Task: estimate the DFT-PBEsol result for trigonal YAl₂Si₂ in #164.
Answer: B_0 83 GPa

Q: What does DFT-PBEsol give for tetragonal lithium calcium orthosilicate in #121?
A: The B_0 is 98 GPa.

Q: What does DFT-PBE give for Cd2TiSnO6 in R3?
A: The B_0 is 137 GPa.

Task: estimate the DFT-PBEsol result for TaMo in Pm-3m.
Answer: B_0 248 GPa

Experimentally, AlH3 (R-3c) at ambient pressure has a bulk modulus of 47.9 GPa (298 K, DAC XRD compression).
Task: estimate the DFT (LDA) result for AlH3 in R-3c (at 3 GPa).
Answer: B_0 56 GPa

Measurements on LaH2 (Fm-3m) find a bulk modulus of 66.7 GPa (at room temperature, by high-pressure x-ray diffraction).
Task: estimate the DFT-r2SCAN result for cubic lanthanum dihydride.
Answer: B_0 64 GPa

Task: estimate the PET-OMAD-S (machine-learned potential) result for VIr3 in Pm-3m.
Answer: B_0 323 GPa

Experimentally, Ca (Fm-3m) has a bulk modulus of 17.2 GPa (fcc, 298 K, annealed).
Task: estimate the DFT-PBEsol result for fcc calcium metal in #225.
Answer: B_0 18 GPa